| Crystal | Symmetry | Method | Volume [Å³ per atom] | expt. |
|---|---|---|---|---|
| MgMoTeO6 | P21212 | r2SCAN+rVV10 | 12.9 | volume = 13.12 Å³/atom (296 K, diffraction) |
| NdRhCl | R-3m | rev-vdW-DF2 | 25.1 | - |
| AuInO2 | R-3m | DFT-r2SCAN | 14.8 | - |
| InSnBi | Pnma | r2SCAN+rVV10 | 29.1 | - |
| NiPdPtGe | Fmmm | DFT-r2SCAN | 13.7 | - |
| Ca4Al6O12Te | I-43m | DFT-r2SCAN | 16.7 | - |
| BaGaN | Cmcm | DFT-r2SCAN | 22.7 | - |
| double perovskite Ca2CoTeO6 | - | r2SCAN+U | 11.8 | - |
| Zn15Hf16RuO48 | P1 | DFT-r2SCAN | 11.7 | - |
| CePdGa6 | P4/mmm | DFT-r2SCAN | 18.7 | - |
| ZrIn2Ga | I4/mmm | DFT-r2SCAN | 20.6 | - |
| Ag3Hg2In3Te8 | P-4 | r2SCAN+rVV10 | 33.8 | - |
| RbAsCl4 | P21/c | r2SCAN+rVV10 | 30.6 | - |
| CsTl5Bi2 | Immm | DFT-r2SCAN | 37.3 | - |
| Heusler LiIrGa2 | - | r2SCAN+rVV10 | 13.6 | volume = 13.53 Å³/atom (diffraction) |
| Bi8Se3 | R-3m | rev-vdW-DF2 | 32.5 | - |
| PrPdHg5 | P4/mmm | DFT-r2SCAN | 24.2 | - |
| Zr7In3N2 | Cmmm | DFT-r2SCAN | 19.1 | - |
| MgCN2 | R-3m | r2SCAN+rVV10 | 10.8 | - |
| Rb2Ba6Sb5HO | I4/mcm | DFT-r2SCAN | 37.2 | - |
| ZrNb3C4 | Cmmm | DFT-r2SCAN | 11.7 | - |
| Ca8InCr7F40 | P-1 | r2SCAN+U | 14.4 | - |
| ZnInAlTe4 | I-4 | r2SCAN+rVV10 | 32.2 | - |
| BaMg2Hg9 | I41/amd | DFT-r2SCAN | 24.6 | - |
| GaRuO4 | I41md | DFT-r2SCAN | 10.3 | - |
| Hf6Co16Si7 | Fm-3m | DFT-r2SCAN | 12.4 | - |
| Zr4CuN2 | I4/mmm | DFT-r2SCAN | 15.3 | - |
| arsenopyrite-type FeAsSe | - | DFT-r2SCAN | 15.7 | - |
| Ne63Tl | Fm-3m | DFT-r2SCAN | 19.7 | - |
| Y3Zn7Ga4 | C2/m | MS2 | 17.4 | - |
| ordered AgInTe1.5S0.5 | C2 | r2SCAN+rVV10 | 30.8 | - |
| CuTa2Te4 | Pm | r2SCAN+rVV10 | 24.2 | - |